DFT results

beta-trisilicon tetranitride
functional: DFT-r2SCAN
clamped-ion dielectric permittivity ε(∞): 4.00
wavenumber of the softest optical phonon: 185 cm^-1
frequency of the highest optical mode at the Γ point (LO–TO splitting included): 1145 cm^-1
polar coupling factor 1/ε(∞) − 1/ε(0): 0.1199
experimental value: electronic permittivity 4

tetragonal Mg<sub>2</sub>ZrO<sub>4</sub> (P4<sub>1</sub>22, No. 91)
functional: r²SCANh
clamped-ion dielectric permittivity ε(∞): 3.32
min ω<sub>opt</sub>(Γ): 110 cm^-1
frequency of the highest optical mode at the Γ point (LO–TO splitting included): 746 cm^-1

orthorhombic CaHo<sub>2</sub>ZrN<sub>4</sub> (Fmm2, No. 42)
functional: DFT-r2SCAN
clamped-ion dielectric permittivity ε(∞): 8.19
min ω<sub>opt</sub>(Γ): 130 cm^-1
frequency of the highest optical mode at the Γ point (LO–TO splitting included): 604 cm^-1
average frequency ω<sub>avg</sub> of the polar lattice vibrations: 243 cm^-1

calcium monoaluminate-II
functional: DFT-r2SCAN
clamped-ion dielectric permittivity ε(∞): 2.81
wavenumber of the softest optical phonon: 75 cm^-1
frequency of the highest optical mode at the Γ point (LO–TO splitting included): 934 cm^-1
polar coupling factor 1/ε(∞) − 1/ε(0): 0.249

monoclinic LaMo<sub>2</sub>O<sub>6</sub> (P2<sub>1</sub>, No. 4)
functional: HSE06, on the structure from r²SCAN+U
clamped-ion dielectric permittivity ε(∞): 5.13

monoclinic Sr<sub>2</sub>Ge<sub>3</sub>O<sub>8</sub> (C2/m, No. 12)
functional: r²SCAN0
clamped-ion dielectric permittivity ε(∞): 3.14
min ω<sub>opt</sub>(Γ): 78 cm^-1
frequency of the highest optical mode at the Γ point (LO–TO splitting included): 775 cm^-1

monoclinic Mg<sub>2</sub>ZnTe<sub>3</sub> (Cc, No. 9)
functional: r²SCANh
clamped-ion dielectric permittivity ε(∞): 5.56
min ω<sub>opt</sub>(Γ): 43 cm^-1
frequency of the highest optical mode at the Γ point (LO–TO splitting included): 285 cm^-1

KTaO3 (Pm-3m)
functional: r²SCANh
clamped-ion dielectric permittivity ε(∞): 4.63
min ω<sub>opt</sub>(Γ): -37 cm^-1
frequency of the highest optical mode at the Γ point (LO–TO splitting included): 812 cm^-1
experimental value: electronic permittivity 4.3 (single crystal, infrared reflectivity)

γ-cupric molybdate (P-1, No. 2)
functional: HSE06, on the structure from r²SCAN+U
clamped-ion dielectric permittivity ε(∞): 4.39

orthorhombic SrZn<sub>2</sub>O<sub>3</sub> (Immm, No. 71)
functional: DFT-r2SCAN
clamped-ion dielectric permittivity ε(∞): 4.15
min ω<sub>opt</sub>(Γ): 96 cm^-1
frequency of the highest optical mode at the Γ point (LO–TO splitting included): 642 cm^-1

triclinic Fe<sub>9</sub>Ti<sub>7</sub>O<sub>24</sub> (P1, No. 1)
functional: HSE06, on the structure from r²SCAN+U
clamped-ion dielectric permittivity ε(∞): 5.77

tetragonal Ag<sub>2</sub>InGaS<sub>4</sub> (I-4, No. 82)
functional: r²SCANh
clamped-ion dielectric permittivity ε(∞): 5.87
min ω<sub>opt</sub>(Γ): 34 cm^-1
frequency of the highest optical mode at the Γ point (LO–TO splitting included): 376 cm^-1